First-principles data

Compound, Space group, System, Functional, Remark, Result, experimental value
Cu3N, Pm-3m, -1.5% uniaxial strain along [111], GGA-PBEsol, -, strain-induced change in total energy 0.590 meV/atom; tension-positive uniaxial stress -0.732 GPa, -
Ti₃Cu₄, "I4/mmm, no. 139", -1% biaxial strain in the (001) plane, r²SCAN, -, lowest zone-centre optic mode frequency (negative when imaginary) 118.1 cm-1, -
Mg₄Rh₄PbSi₃, "I4mm, no. 107", -, GGA-PBEsol, -, electronic density of states near the Fermi level (within about 0.4 eV) 0.425 states/eV per atom, -
MgZn₅Te₆, "Pmm2, no. 25", -, RS-DDH, -, calculated band gap Eg 2.29 eV, -
Zr₃S₃SeTe₂, "P31m, no. 157", -, HSE06+D3(BJ), -, ΔHf -1.53 eV/atom, -
AgSnGaF6, P312, -, PET-OMat-S (machine-learned potential), -, V/N 15.9 Å3/atom, -
MgHgS2, R-3m, at 2 GPa, WC, -, calculated Eg (direct) 1.937 eV, -
ordered In₀.₂₅Ga₀.₅Al₀.₂₅Sb, "I4̄2m, no. 121", -, HSE, -, calculated Eg (direct) 0.811 eV, -
SiGe2, P-3m1, -, HSE, doubtful: it includes the strain energy of another functional's geometry, ΔHf 0.01 eV/atom, -
Ca₃La₂, "C2/m, no. 12", -, r²SCAN, -, V/N 40.9 Å3/atom, -
YGaAl₂N₄, "Cm, no. 8", -, GGA-PBEsol, -, V/N 12.4 Å3/atom, -
Th₂NAsO, "P3m1, no. 156", +1.5% biaxial strain in the (0001) plane, r²SCAN, -, strain-induced change in total energy 6.438 meV/atom; direction-averaged in-plane stress σip (positive for tension) 3.336 GPa, -
heazlewoodite (Ni₃S₂), -, -, r²SCAN, -, lowest zone-centre optic mode frequency (negative when imaginary) 192.9 cm-1, -
TmSc₂O₄I, "P4/mmm, no. 123", -, r²SCAN, -, V/N 15.9 Å3/atom, -
Sb2Se3, P21/m, -, HSE, -, calculated Eg (direct) 0.432 eV, Sb2Se3 (Pnma): smallest direct gap = 1.22 eV
ZnO, P3m1, -, rigid-ion Morse (force field), -, lowest zone-centre optic mode frequency (negative when imaginary) 52.31 cm-1, -
A15-type V₃Ge, -, -, PET-OMAD-S (machine-learned potential), without LO-TO splitting, top zone-centre optical mode 266 cm-1, -
Zr₂N₂Te, "P6₃/mmc, no. 194", "+2% biaxial strain in the (0001) plane, other dimensions held", PET-MAD-S 1.6 (machine-learned potential), without LO-TO splitting, top zone-centre optical mode 623 cm-1, -
W₂Ga, "I4/mcm, no. 140", -, GGA-PBEsol, -, electronic density of states near the Fermi level (within about 0.2 eV) 0.669 states/eV per atom, -
KCuTe, "P6₃/mmc, no. 194", -, r²SCAN, -, ΔHf -0.71 eV/atom, -
ordered Mg₁.₅Zn₀.₅Ag, "P4/mmm, no. 123", -, r²SCAN, -, room-temperature resistivity 6.0 μΩ·cm, -
AlNbO₄, "P2₁2₁2, no. 18", -, r²SCAN, -, "lowest zone-centre optic mode frequency (negative when imaginary) 132.0 cm-1; average κL at 300 K 5.684 W/mK; isotopically pure lattice thermal conductivity κ_pure at 300 K, averaged over x, y and z 5.685 W/mK", "AlNbO4 (C2/m): thermal conductivity = 2 W/(m K) (polycrystal, 90.6% dense, 298 K, laser flash with DSC heat capacity)"
Y₃PdZn₃Si₂, "P6̄2m, no. 189", -, r²SCAN, -, "mass density 6.015 g cm⁻³; mean nearest-neighbour (NN) spacing 2.731 Å; unit-cell edge length a 6.875 Å; cell length c 4.218 Å; ⟨dNN⟩ (Pd site, 9-fold coordination) 2.740 Å", -
ZnCu3, Fm-3m, -, GGA-PBEsol, -, V/N 11.8 Å3/atom, -